Simulation summary

| crystal | symmetry | case | measured | theory | remark | highest zone-center phonon [cm⁻¹] |
|---|---|---|---|---|---|---|
| Hf8Pd | No. 139 | at 3 GPa | - | r²SCAN | without LO-TO splitting | 149 |
| HfPt2Au | No. 139 | +0.5% biaxial strain in the (001) plane | - | r²SCAN | without LO-TO splitting | 147 |
| V3Mo5 | No. 123 | -1.5% biaxial strain in the (001) plane | - | r²SCAN | without LO-TO splitting | 312 |
| VPtS2Se2 | No. 156 | - | - | r²SCAN+D3(BJ) | without LO-TO splitting | 335 |
| TiS2 | P63mc | +0.8% biaxial strain in the (0001) plane | - | DFT-LDA | without LO-TO splitting | 398 |
| GeC (germanium carbide) | No. 44 | - | - | DFT-LDA | without LO-TO splitting | 983 |
| Ca4AsSe2Cl | No. 139 | - | - | PET-MAD-S 1.6 (machine-learned potential) | without LO-TO splitting | 218 |
| TiCoCuGa | No. 216 | at 4 GPa | - | PET-OMat-S (machine-learned potential) | without LO-TO splitting | 263 |
| MgZrIrNi | No. 216 | - | - | SevenNet-l3i5 (machine-learned potential) | without LO-TO splitting | 256 |
| TiCu2Ge | P4/mmm | - | - | HSE | without LO-TO splitting | 318 |
| V3W5 | Im-3m | -0.75% biaxial strain in the (110) plane | - | r²SCAN | without LO-TO splitting | 311 |
| KLi2Sb | No. 225 | - | - | HSE | without LO-TO splitting | 248 |
| BiOF | R-3m | on the lattice of ErOF | - | r²SCAN | without LO-TO splitting | 542 |
| CaLa2Cu | R-3m | - | - | PET-OMat-S (machine-learned potential) | without LO-TO splitting | 129 |
| CdI2-type silicon(IV) sulfide | - | -1% uniaxial strain along [11-20] | unstrained SiS2 (bulk chain structure of edge-sharing tetrahedra, Ibam): highest zone-centre phonon 630 cm⁻¹ (Raman) | BEEF-vdW | without LO-TO splitting | 568 |
| Mg4TaO5 | No. 87 | - | - | r²SCAN | without LO-TO splitting | 551 |
| Mg3Mn3Se4Te2 | No. 156 | +1% biaxial strain in the (0001) plane | - | r²SCAN | not the ground state; without LO-TO splitting | 304 |
| MgHf2Pd3 | No. 123 | - | - | PET-OMat-S (machine-learned potential) | without LO-TO splitting | 242 |
| Lu2AsBi | No. 166 | -1.2% biaxial strain in the (0001) plane | - | GGA-PBEsol | without LO-TO splitting | 178 |
| hcp elemental iron | - | +0.75% shear strain between [0001] and [1-100] | - | GGA-PBEsol | without LO-TO splitting | 341 |
| Sr4Au4As3P | Imm2 | -1.5% biaxial strain in the (001) plane | - | MACE-MPA-0 (machine-learned potential) | without LO-TO splitting | 268 |
| IrRhPt10 | No. 139 | at 4.5 GPa | - | r²SCAN | without LO-TO splitting | 211 |
| In5AlN4As2 | P3m1 | - | - | GGA-PBEsol | without LO-TO splitting | 531 |
| Rh4Sn3Pb5 | No. 215 | +2.4% uniaxial strain along [110], other dimensions held | - | SevenNet-l3i5 (machine-learned potential) | without LO-TO splitting | 121 |
| AlNbO4 (aluminum orthoniobate) | No. 119 | started as I-4m2 | - | r²SCAN+D3(BJ) | without LO-TO splitting | 714 |
| CoCu5 | No. 123 | - | - | GGA-PBEsol | without LO-TO splitting | 269 |
| SrCaSi | No. 216 | - | - | PBEsol0 | without LO-TO splitting | 210 |
| CaMnF6 | No. 148 | +1.5% biaxial strain in the (0001) plane, other dimensions held | - | HISS | without LO-TO splitting | 679 |
| Sn5Ge4Pb3 | No. 156 | - | - | PET-OMAD-S (machine-learned potential) | without LO-TO splitting | 226 |
| Ru2AlSi2 | No. 164 | on the lattice of Co2AlSi2 | - | r²SCAN | without LO-TO splitting | 550 |
| PtCuZn4 | No. 12 | - | - | PET-OMat-S (machine-learned potential) | without LO-TO splitting | 208 |
| BaZrAs2O8 | No. 164 | - | - | HSE | without LO-TO splitting | 1014 |